Computed values

crystal  space group  case  experiment  method  calculated bandgap [eV]
Cs2NaYCl6  Fm-3m  -  -  HSE06@PBE  6.70
LaCu₂  P6/mmm, hexagonal  at the lattice parameters of LaGa₂  -  DFT-PBEsol  0.00
smithsonite (ZnCO3)  R-3c  -  -  rSCAN  4.41
K₂HF  P4/mmm, tetragonal  -  -  GW (G₀W₀@PBEsol)  6.87
hcp rhenium  P6₃/mmc, hexagonal  4 GPa  Re (P63/mmc) at ambient pressure: band gap 0 eV (a metal, no gap)  LAK  0.00
thallium chloride  Fm3̄m, cubic  -  TlCl (CsCl structure, Pm-3m): band gap 3.25 eV (4.2 K, indirect, X6+ to R6-)  HSE06@PBE  3.06
SbCuS2  P3m1  -  SbCuS2 (Pnma): band gap 1.5 eV (direct, p-type)  revPBE  0.33
wurtzite GaN  P63mc  -3% uniaxial strain along [0001]  unstrained GaN (2H, P63mc): band gap 3.39 eV (direct)  GW (G₀W₀@PBEsol)  3.22
LiYS₂  R3̄m, rhombohedral  -  -  DFT-PBEsol  1.72
hcp scandium  P6₃/mmc, hexagonal  -4.5% uniaxial deformation along [0001]  unstrained Sc (P63/mmc): band gap 0 eV (a metal, no gap)  DFT-PBEsol  0.00
AlBNAs  R3m, rhombohedral  under biaxial strain of +0.8% in the (101̄0) plane  -  PBE0  1.63
L12 zirconium trialuminide  Pm3̄m, cubic  -  ZrAl3 (tetragonal, I4/mmm): band gap 0 eV (a metal, no gap)  DFT (LDA)  0.00
wurtzite aluminum nitride  P6₃mc, hexagonal  15 GPa  AlN (P63mc) at ambient pressure: band gap 5.9 eV  GW (G₀W₀@PBE)  6.28
matlockite (PbFCl)  -  -  band gap 5.2 eV (single crystal, reflection spectroscopy)  HSEsol  4.43
InBPSb  R3m, rhombohedral  -  -  PBE+rVV10L  0.43
ScTiN₂  P4/nmm, tetragonal  2/2 superlattice  -  DFT (r2SCAN)  0.00
AlP  I-4m2  -  AlP (phase not stated): band gap 2.5 eV (indirect, at low temperature)  HSE03  2.10
Ga2AlP2Sb  Cm  -  -  HSE06@PBE  1.43
ilmenite-type MgGeO3  R-3  -  MgGeO3 (Pbca): optical gap 5.68 eV (polycrystal, 295 K, diffuse reflectance)  HSE06@PBE  5.72
MgCu₂  Fd3̄m, cubic  -  band gap 0 eV (metallic, no gap)  DFT-PBEsol  0.00
α-quartz silica  -  under biaxial strain of +0.5% in the (0001) plane  unstrained SiO2 (quartz, P3121): band gap 9.0 eV (approximate)  WC  5.92
w-boron nitride  P6₃mc, hexagonal  -  BN (hexagonal (α-BN), P63/mmc): band gap 6.0 eV (approximate)  HSE06+D3(BJ)  6.54
cubic aluminum arsenide  -  under biaxial strain of +1% in the (111) plane  unstrained AlAs (zinc blende, F-43m): band gap 2.2 eV (300 K)  DFT-PBE  1.39
HgZn2SSe2  I-4m2  -  -  HSE06@PBE  1.38